Compound; Space group; System; Functional; Remark; Result; measured
Mo3PdPtN; P213; (100) surface; r2SCAN; -; vacuum work function 4.35 eV; -
Fe14MnSi; Cmmm; (001) slab; r2SCAN; -; surface energy 2.21 J m⁻²; -
wolframite-type MnMoO4; P2/c; -; r2SCANh; -; heat of formation -2.17 eV per atom; MnMoO4 (C2/m): formation enthalpy = -284.8 kcal/mol, or -2.058 eV/atom (298 K, solution calorimetry)
InAgSeS; Cc; -; r2SCAN+rVV10; -; volume per atom 25.8 Å^3/atom; -
NaBaGaS3; Pnma; -; an estimate of Ce³⁺'s light (PBEsol ΔSCF and a learned potential's force constants); -; "estimated ΔE_Stokes(Ce³⁺) 0.39 eV; est. emission FWHM per band (Ce³⁺ doublet, 300 K) 243 meV"; -
Zr3TiN4; Pm-3m; -; r2SCAN; the magnetic order is undecided; magnetization M 0.00 Bohr magnetons per atom; -
AlZn5La2; Cmcm; -; r2SCAN; -; calculated E_gap 0.00 eV; -
Sn2Sr3O7; Cmcm; -; HSE06; -; "Nv*K* (electrons, HSE06) 1; me* (HSE06, lightest direction) 0.34 m_0; me* (HSE06, heaviest direction) 0.63 m_0; minimum vertical separation between the two lowest conduction bands near the CBM (HSE06) 1.77 eV; assured electron complexity factor (HSE06) 1; assured DOS mass md* for electrons from HSE06 0.41 m_0"; -
SnAg2Te3; Cc; (011) slab; r2SCAN+rVV10; -; surface energy 0.42 J m⁻²; -
Pb3CaTe4; R-3m; -; HSE06; -; calculated E_gap 1.47 eV; -
ScIrAl; Pnma; (101) surface; r2SCAN; -; surface energy 1.66 J m⁻²; -
discandium trisulfide; Fddd; Pd incorporated on the Sc sublattice; the study of a defect (r2SCAN, against HSE06's band edges); -; E_form (mid-gap Fermi level, growth conditions favoring the defect) 1.11 eV; -